{"formula": "MgCdZnSe3", "sg": "P3m1, no. 156", "case": "keeping the MgCdZnS3 lattice", "xc": "PBE", "hole effective mass m_h* harmonically averaged over directions [m0]": 0.331}
{"formula": "W2Mo2Ge3Si5", "sg": "Pm, no. 6", "xc": "PET-MAD-S 1.6 (machine-learned potential)", "remark": "without LO-TO splitting", "maximum zone-center phonon frequency (no LO-TO splitting) [cm-1]": 406}
{"formula": "Na3LiMn2O6", "sg": "P-31m, no. 162", "xc": "r2SCAN", "net spin moment [μ_B/atom]": 0.5}
{"formula": "Pb2HfSnO6", "sg": "Pmm2, no. 25", "xc": "r2SCAN", "electron band mass [m0]": 0.35}
{"formula": "CrNbS4", "sg": "Cmmm, no. 65", "xc": "PBEsol", "electronic DOS in a window of about ±0.2 eV centered on the Fermi energy [states/eV per atom]": 0.509, "spin polarization near the Fermi level [%]": 22.59, "largest on-site spin moment [Bohr magnetons]": 2.119}
{"formula": "BeLa2Sb2Te", "sg": "P-6m2, no. 187", "case": "at 6 gigapascals", "xc": "GW (G0W0 from PBE)", "theoretical band gap [eV]": 0.5}
{"formula": "Ge4NH4Br", "case": "ultrathin sheet", "xc": "revPBE", "remark": "doubtful", "E_vac − E_VBM [eV]": 4.5}
{"formula": "Nb2TaCN2", "sg": "I4mm, no. 107", "xc": "PBEsol", "theoretical band gap [eV]": 0.0}
{"formula": "HfSi2CGe2", "sg": "Imm2, no. 44", "xc": "optB86b-vdW", "electronic DOS in a window of about ±0.2 eV centered on the Fermi energy [states/eV per atom]": 0.358}
{"formula": "ZrCrN2", "sg": "P-3m1", "xc": "SevenNet-l3i5 (machine-learned potential)", "remark": "not the ground state; without LO-TO splitting", "maximum zone-center phonon frequency (no LO-TO splitting) [cm-1]": 437}
{"formula": "CuO", "sg": "P42/mmc, no. 131", "case": "(100) in-plane biaxial strain of +4.5%, no out-of-plane cell relaxation", "xc": "PBEsol", "electronic DOS in a window of about ±0.2 eV centered on the Fermi energy [states/eV per atom]": 0.573, "average Fermi velocity [10⁵ m/s]": 2.898, "strain-induced change in total energy [meV per atom]": 48.83, "mean in-plane stress (negative in compression) [GPa]": 15.63}
{"formula": "BN", "sg": "P-6m2, no. 187", "case": "(0001) in-plane biaxial strain of +1.6%, no out-of-plane cell relaxation", "xc": "GFN1-xTB (tight binding)", "theoretical band gap [eV]": 3.8, "lab value": "unstrained BN (P-6m2): optical gap = 6.04 eV (deep-UV cryogenic micro-photoluminescence of the exciton)"}